LAK run on MoPt2-type VPt2, +1.2% biaxial strain in the (100) plane finished: average DOS within approximately ±0.2 eV of the Fermi level = 0.627 states/eV per atom, mean Fermi velocity ⟨vF⟩ = 5.154 10⁵ m/s
PBE run on Ti2GaAl (Pmmm), +2% biaxial strain in the (001) plane, other dimensions held finished: average DOS within approximately ±0.2 eV of the Fermi level = 0.867 states/eV per atom, strain energy = 9.134 meV per atom, mean in-plane stress σ∥ (positive = tensile) = 5.018 GPa
revPBE run on Ge3Si2C (P3m1, no. 156), -1% biaxial strain in the (0001) plane finished: average DOS within approximately ±0.2 eV of the Fermi level = 0.085 states/eV per atom
PBE run on TaHfN2 (Imm2, no. 44), on the lattice of TaNbN2 finished: average DOS within approximately ±0.2 eV of the Fermi level = 0.534 states/eV per atom, mean Fermi velocity ⟨vF⟩ = 3.233 10⁵ m/s
rSCAN run on Sr3Hf3In2C2 (P-4m2, no. 115) finished: average DOS within approximately ±0.2 eV of the Fermi level = 0.255 states/eV per atom
LDA run on ZrMoN2 (P-6m2, no. 187), -1% biaxial strain in the (0001) plane finished: average DOS within approximately ±0.2 eV of the Fermi level = 0.454 states/eV per atom, mean Fermi velocity ⟨vF⟩ = 2.638 10⁵ m/s
optB88-vdW run on CSi4 (R3m, no. 160) finished: average DOS within approximately ±0.2 eV of the Fermi level = 0.139 states/eV per atom
rSCAN run on Co2Ag2AlAs (P3m1, no. 156), +4.5% uniaxial strain along [0001] finished: average DOS within approximately ±0.2 eV of the Fermi level = 0.580 states/eV per atom, spin polarisation of the electronic states near the Fermi level = -36.68 %, highest spin magnetic moment among all atomic sites = 1.434 μB
r2SCAN run on Nb2SiN (P4/mmm), +2.25% shear strain between [110] and [001] finished: average DOS within approximately ±0.2 eV of the Fermi level = 0.577 states/eV per atom, mean Fermi velocity ⟨vF⟩ = 5.801 10⁵ m/s, strain energy = 1.681 meV per atom, shear component of the stress tensor = 1.728 GPa
PBE run on InGaAs2 (R-3m, no. 166) finished: average DOS within approximately ±0.2 eV of the Fermi level = 0.540 states/eV per atom
LDA run on MgZnTe2 (R-3m, no. 166) (remark: doubtful) finished: average DOS within approximately ±0.2 eV of the Fermi level = 0.262 states/eV per atom
optB88-vdW run on HfTi4CN4 (Imm2, no. 44), on the lattice of HfZr4CN4 finished: average DOS within approximately ±0.2 eV of the Fermi level = 0.454 states/eV per atom
PBE run on CaCd (Pm-3m, no. 221), on the lattice of SrCd finished: average DOS within approximately ±0.2 eV of the Fermi level = 0.793 states/eV per atom, mean Fermi velocity ⟨vF⟩ = 6.406 10⁵ m/s
vdW-DF run on TaTiW2 (Pmmm) finished: average DOS within approximately ±0.2 eV of the Fermi level = 1.308 states/eV per atom, mean Fermi velocity ⟨vF⟩ = 4.256 10⁵ m/s
PBEsol run on TaPbS2 (P63/mmc, no. 194) (remark: doubtful) finished: average DOS within approximately ±0.2 eV of the Fermi level = 0.386 states/eV per atom
r2SCAN run on SnSb (P6/mmm, no. 191), at 1.5 GPa finished: average DOS within approximately ±0.2 eV of the Fermi level = 0.480 states/eV per atom, mean Fermi velocity ⟨vF⟩ = 14.19 10⁵ m/s
LDA run on MnNiSeTe (P3m1, no. 156) finished: average DOS within approximately ±0.2 eV of the Fermi level = 0.588 states/eV per atom, mean Fermi velocity ⟨vF⟩ = 3.880 10⁵ m/s, spin polarisation of the electronic states near the Fermi level = 18.20 %, highest spin magnetic moment among all atomic sites = 3.448 μB
PBEsol run on Ni3Au (Pm-3m, no. 221) finished: average DOS within approximately ±0.2 eV of the Fermi level = 1.689 states/eV per atom, mean Fermi velocity ⟨vF⟩ = 2.211 10⁵ m/s, spin polarisation of the electronic states near the Fermi level = -78.71 %, highest spin magnetic moment among all atomic sites = 0.564 μB
r2SCAN+D3(BJ) run on GaAlBi2 (P3m1, no. 156), -3% uniaxial strain along [0001] finished: average DOS within approximately ±0.2 eV of the Fermi level = 0.029 states/eV per atom
PBEsol run on BaSrRuPbO6 (I-4, no. 82) finished: average DOS within approximately ±0.2 eV of the Fermi level = 0.236 states/eV per atom, spin polarisation of the electronic states near the Fermi level = 24.53 %, highest spin magnetic moment among all atomic sites = 1.629 μB
r2SCAN run on Mn3Ni (Pm-3m, no. 221) (remark: doubtful) finished: average DOS within approximately ±0.2 eV of the Fermi level = 1.232 states/eV per atom, mean Fermi velocity ⟨vF⟩ = 2.919 10⁵ m/s
PBEsol run on NbMoC2 (P4/mmm) finished: average DOS within approximately ±0.2 eV of the Fermi level = 0.451 states/eV per atom, mean Fermi velocity ⟨vF⟩ = 6.942 10⁵ m/s, shear modulus (VRH average) = 200.9 GPa, isotropic Young's modulus in the Voigt–Reuss–Hill (VRH) scheme = 503.0 GPa, elastic constant C11 = 585.1 GPa, elastic constant C12 = 286.2 GPa
PBEsol run on AlCo (P-6m2), on the lattice of TiCo finished: average DOS within approximately ±0.2 eV of the Fermi level = 0.672 states/eV per atom, mean Fermi velocity ⟨vF⟩ = 4.349 10⁵ m/s, spin polarisation of the electronic states near the Fermi level = -29.10 %, highest spin magnetic moment among all atomic sites = 0.716 μB
PBE run on Zr3O (P6322, no. 182), +1% biaxial strain in the (10-10) plane (remark: doubtful: the average over energy may be far from the value at the Fermi level itself, and can even change the other way) finished: average DOS within approximately ±0.2 eV of the Fermi level = 0.715 states/eV per atom
PBE run on MgMnGe (P4/nmm), -1.5% uniaxial strain along [001] finished: average DOS within approximately ±0.2 eV of the Fermi level = 0.583 states/eV per atom, spin polarisation of the electronic states near the Fermi level = -28.51 %, highest spin magnetic moment among all atomic sites = 2.180 μB, strain energy = 1.768 meV per atom, uniaxial stress σ (positive in tension) = -2.230 GPa; vs lab value: unstrained MgMnGe (P4/nmm): ordered moment = 3.3 μB (for Mn, give or take 0.1, if the moments lie in the basal plane, at 2 K, by neutron diffraction)
PBE run on KAlSTe (Pmm2, no. 25), at 3 GPa finished: average DOS within approximately ±0.2 eV of the Fermi level = 0.031 states/eV per atom
r2SCAN run on TaWSe4 (P-6m2, no. 187), +0.5% biaxial strain in the (0001) plane finished: average DOS within approximately ±0.2 eV of the Fermi level = 0.395 states/eV per atom
vdW-DF2 run on AgAu2 (Cmcm, no. 63), -0.5% biaxial strain in the (001) plane finished: average DOS within approximately ±0.2 eV of the Fermi level = 0.274 states/eV per atom
GFN1-xTB (tight binding) run on NbSe2, sheet, +1.5% uniaxial strain in its plane, at right angles to a shortest lattice vector finished: average DOS within approximately ±0.2 eV of the Fermi level = 1.160 states/eV per atom, strain energy = -21.25 meV per atom, uniaxial stress (tension positive) = -1.099 N/m
PW91 run on Mg6SnP (Amm2) (remark: doubtful) finished: average DOS within approximately ±0.2 eV of the Fermi level = 0.359 states/eV per atom
LDA run on WMoO5 (I4mm) finished: average DOS within approximately ±0.2 eV of the Fermi level = 0.410 states/eV per atom
LDA run on TaSiAs (P4/nmm, no. 129), -0.5% biaxial strain in the (001) plane finished: average DOS within approximately ±0.2 eV of the Fermi level = 0.238 states/eV per atom